DFT results

Formula	Symmetry	Case	Theory	Remark	Result	experimental value
Ti₂NbSn	Cmcm	-	r²SCAN	-	atomic volume 18.0 Å³ per atom	-
trechmannite (AgAsS₂)	-	-	a photodiode's simulation (drift-diffusion, with HSE06's gap and AMSET on r2SCAN's bands)	for evenly absorbed light, since the calculation absorbs none	photodiode 3 dB bandwidth 2.98 GHz; saturation photocurrent per unit area 1072.7 A/cm²	-
Lu₂CoAl₃	P6₃/mmc	(101̄0) face	r²SCAN	-	E_surf 1.48 J m-2	-
stannite-type Cu₂CdGeTe₄	-	-	HSE	-	theoretical smallest direct band-gap energy Eg,dir 0.74 eV	-
Ag2MgGeO4	I-4	-	Boltzmann equation in the hybrid HSE06	-	proportion of lattice thermal conductivity due to interband phonon tunnelling at 300 K (Boltzmann transport, HSE06) 30.00 %; lattice thermal conductivity anisotropy ratio κ_max/κ_min at 300 K (BTE, HSE06) 1.19; lowest principal lattice thermal conductivity (LTC) at 300 K from an HSE06 phonon BTE calculation 0.90 W/m·K; mode-averaged relative phonon linewidth ⟨Γ/ω⟩ (HSE06 + BTE, 300 K) 6.80 %; average lattice thermal conductivity at 300 K (HSE06) 1 W/m·K	-
CaCu2In	Fm-3m	-	r²SCAN	-	modulus of rigidity (G) 20 GPa; Young's modulus E 54 GPa	-
BaAlBO₄	P2₁/c	-	HSE	-	theoretical smallest direct band-gap energy Eg,dir 5.56 eV	-
BaLaCuTe₃	Pnma	-	r²SCAN	-	E_f -1.54 eV per atom	-
ZnGa₂GeN₄	Pmn2₁	start: r²SCAN, carriers: holes	G0W0 from r2SCAN	-	minimum directional hole effective mass (G₀W₀) 1.25 mₑ; mh* (G0W0, heaviest direction) 1.67 mₑ; assured hole DOS mass mdh from single-shot GW 2.11 mₑ; Nv*K* (holes, G_0W_0) 1.7; assured Nv*K* for holes from single-shot GW 1.7	-
RbPrTe4	P4/nbm	-	the Wannier-Mott model (on r2SCAN's masses and permittivity)	-	exciton binding energy Eb (Wannier–Mott model) 0.062 eV; effective Bohr radius of the Mott-Wannier exciton 14.7 Å	-
NiGeO3	R3c	-	r2SCAN+U	-	largest atom-resolved magnetic moment 1.68 Bohr magnetons; magnetization 0.00 T; E(lowest non-FM order) − E(FM) -2 meV per magnetic atom	-
BaAl2Sb2O7	R32	gap: HSE06, wavelength: 589, thickness: 500	r2SCAN with independent particles and HSE06's gap, where absorption reaches 1 per μm	by direct transitions alone, 0.29 eV above the indirect gap	absorption onset (α = 1 μm⁻¹) 4.78 eV	-
HfMoN₂	P6̄m2	temperature: 300	r²SCAN	without scattering by electrons; metallic, and in good metals electrons carry most of the heat; the lattice part leaves out scattering by electrons, so may be too high	lattice thermal conductivity along the most conductive direction at 300 K (BTE, r2SCAN) 85.45 W/m·K; κL (avg., isotopically pure, 300 K, r2SCAN-BTE) 80.45 W/m·K; κ_lat along the a axis at 300 K from the phonon Boltzmann equation in r2SCAN 85.45 W/m·K; lattice thermal cond. κ_latt ∥ b (T = 300 K, r2SCAN, Boltzmann eq.) 85.45 W/m·K; c-axis κ_lat at 300 K from first-principles Boltzmann transport (r²SCAN) 33.12 W/m·K	-
EuGd₂S₄	I4̄2d	-	r²SCAN	the magnetic order is undecided	largest atom-resolved magnetic moment 7.00 Bohr magnetons; magnetization 0.53 T; E(lowest non-FM order) − E(FM) -2 meV per magnetic atom	-
AgIn₂AsTe₂	I4̄m2	-	a fit to the RPA's screening (on r2SCAN's bands)	-	range-separation parameter μ 1.13 Å⁻¹	-
NaErTi₂O₆	Pmc2₁	-	r2SCAN+rVV10	-	ε(0) 48.6	-
Nb₆PtGe	Pm3̄	-	r2SCAN+rVV10	the magnetic order is undecided	largest atom-resolved magnetic moment 0.14 Bohr magnetons; magnetization 0.12 T; absolute value of the spin polarization at EF 13 %; E(lowest non-FM order) − E(FM) 3 meV per magnetic atom	-
Zr₂TaC₂	P3̄m1	-	GGA-PBEsol	-	ω_log 20.9 meV; London penetration depth λL in the clean limit 57 nm; ξ_clean 2309 nm; λep⟨(ħω)²⟩ 452 meV²	-
BaCaBi	I4/mmm	-	Meep, on r2SCAN+rVV10	-	extinction ratio of the wire-grid polariser at a wavelength of 365 nm 27.8 dB; TM transmittance of the wire-grid polarizer at 365 nm 65 %	-
Ca₃Al₂As₄	C2/c	(101̄) face	r2SCAN+rVV10	-	E_surf 0.69 J m-2	-
FeCo₃Al₂	P3̄m1	-	revTPSS	-	E_f -0.43 eV per atom	-
CaZn₂O₃	Cmc2₁	-	DD-r2SCANH with spin-orbit coupling	-	DD-r2SCANH minimum direct gap minus fundamental gap 0.00 eV	-
Li2SrGeTe4	I-42m	-	HSE	-	theoretical smallest direct band-gap energy Eg,dir 0.74 eV	-
In2AlP3	I-4m2	-	Boltzmann equation in r2SCAN	-	fraction of the phonon thermal conductivity carried by interband tunneling at 300 K (r2SCAN BTE) 0.24 %; anisotropy factor κ_lat(max)/κ_lat(min) at T = 300 K from the BTE with the r2SCAN meta-GGA 1.45; minimum over directions of the lattice thermal conductivity κl at 300 K from r2SCAN Boltzmann transport 26.49 W/m·K; average relative linewidth ⟨Γ/ω⟩ at 300 K from the r2SCAN phonon Boltzmann equation 0.48 %; r2SCAN direction-averaged lattice thermal conductivity κL at 300 K 34.37 W/m·K	-
CaCrO₃	Pnma	gap: own, wavelength: 248, period: 100, width: 30, height: 150	r2SCAN with the gap of VASP's r2SCAN, with independent particles	-	index of refraction of the film at 248 nm 1.95; k_film(248 nm) 1.47	-
WCoB	Pnma	(210) surface, no spin	r²SCAN	-	E_surf 3.41 J m-2	-
Sc₃Bi₂Te	C2/m	-	r2SCAN+rVV10	-	modulus of rigidity (G) 40 GPa; Young's modulus E 99 GPa	-
wurtzite ZnTe	P6₃mc	temperature: 300	r2SCAN+rVV10	-	c-axis κ_lat at 300 K from first-principles Boltzmann transport (r²SCAN) 17.34 W/m·K	ZnTe (F-43m): thermal conductivity = 13.21 W/(m K) (295 K, photopyroelectric diffusivity and effusivity)
Bi₂NiO₆	P312	-	r2SCAN+U	-	density 8.17 g/cm3; energy relative to the most stable decomposition products 92 meV atom⁻¹	-
CsVN₂	Fd3̄m	-	r²SCAN	-	bulk modulus K 116 GPa	-
Li₂Mg₂Si₅O₁₃	P1̄	-	r²SCAN	-	lattice thermal conductivity along the most conductive direction at 300 K (BTE, r2SCAN) 3.41 W/m·K	-
InGeO₃	C2/m	-	r²SCAN	-	atomic volume 13.3 Å³ per atom	-